{"formula": "CuZn35O36", "sg": "P3m1", "xc": "r2SCAN meta-GGA", "remark": "the magnetic order is undecided", "net magnetic moment μ [μB/atom]": 0.01}
{"formula": "PbZnLi₆", "sg": "R3̄m", "xc": "r²SCAN+rVV10", "net magnetic moment μ [μB/atom]": 0.00}
{"formula": "BiLa₈Ba₃F₃₂", "sg": "P1", "xc": "PBE0", "remark": "the magnetic order is undecided", "net magnetic moment μ [μB/atom]": 0.02}
{"formula": "Nb₅Ta₇", "sg": "Cmmm", "xc": "r2SCAN meta-GGA", "net magnetic moment μ [μB/atom]": 0.00}
{"formula": "Nb₃CrS₆", "sg": "P6₃22", "xc": "r2SCAN meta-GGA", "net magnetic moment μ [μB/atom]": 0.30, "experiment": "saturation moment per atom = 0.32 μB (hexagonal Nb3CoS6 type, single crystal, 2 K, SQUID magnetometry)"}
{"formula": "SnIn₄S₄", "sg": "Pa3̄", "xc": "r2SCAN meta-GGA", "net magnetic moment μ [μB/atom]": 0.00}
{"formula": "ZnCd₇Cu₁₆Si₈S₃₂", "sg": "Cm", "xc": "HSE06 hybrid DFT", "net magnetic moment μ [μB/atom]": 0.00}
{"formula": "ScIr2O6", "sg": "P-31m", "xc": "r2SCAN meta-GGA", "net magnetic moment μ [μB/atom]": 0.00}
{"formula": "ZrMgN₂", "sg": "I4₁/amd", "xc": "r2SCAN meta-GGA", "net magnetic moment μ [μB/atom]": 0.00}
{"formula": "cubic antiperovskite AlLa₃N", "xc": "DFT (PBEsol)", "net magnetic moment μ [μB/atom]": 0.00}
{"formula": "PdK₂F₄", "sg": "C2/m", "xc": "r²SCAN+rVV10", "net magnetic moment μ [μB/atom]": 0.00}
{"formula": "Rh₄₈W₂₃Si", "sg": "Pm", "xc": "DFT (PBEsol)", "net magnetic moment μ [μB/atom]": 0.00}
{"formula": "Hg₃K₂Ge₂Se₈", "sg": "Aea2", "xc": "r²SCAN+rVV10", "net magnetic moment μ [μB/atom]": 0.00}
{"formula": "AgPd₂Mg", "sg": "Fm3̄m", "xc": "r2SCAN meta-GGA", "net magnetic moment μ [μB/atom]": 0.00}
{"formula": "Cs8CaMg3(SeO4)8·24H2O", "sg": "P-1", "xc": "r2SCAN meta-GGA", "net magnetic moment μ [μB/atom]": 0.00}
{"formula": "Sc₅CO₅", "sg": "C2/m", "xc": "r2SCAN meta-GGA", "net magnetic moment μ [μB/atom]": 0.00}
{"formula": "CuPd₃Ba₄", "sg": "Pmm2", "xc": "r²SCAN+rVV10", "net magnetic moment μ [μB/atom]": 0.00}
{"formula": "Pd₇W", "sg": "Fm3̄m", "xc": "r2SCAN meta-GGA", "net magnetic moment μ [μB/atom]": 0.00}
{"formula": "Ti4N3", "sg": "R-3m", "xc": "OFR2", "net magnetic moment μ [μB/atom]": 0.00}
{"formula": "Ti₂CaBaO₆", "sg": "Amm2", "xc": "HSE06 hybrid DFT", "net magnetic moment μ [μB/atom]": 0.00}
{"formula": "Al₆Co", "sg": "Cmcm", "xc": "r2SCAN meta-GGA", "net magnetic moment μ [μB/atom]": 0.00}
{"formula": "Ni₅Ta", "sg": "Cmmm", "xc": "r2SCAN meta-GGA", "net magnetic moment μ [μB/atom]": 0.00}
{"formula": "BiSbO4", "sg": "I41/a", "xc": "r2SCAN meta-GGA", "net magnetic moment μ [μB/atom]": 0.00}
{"formula": "BeIn2Se4", "sg": "I-42m", "xc": "r2SCAN meta-GGA", "net magnetic moment μ [μB/atom]": 0.00}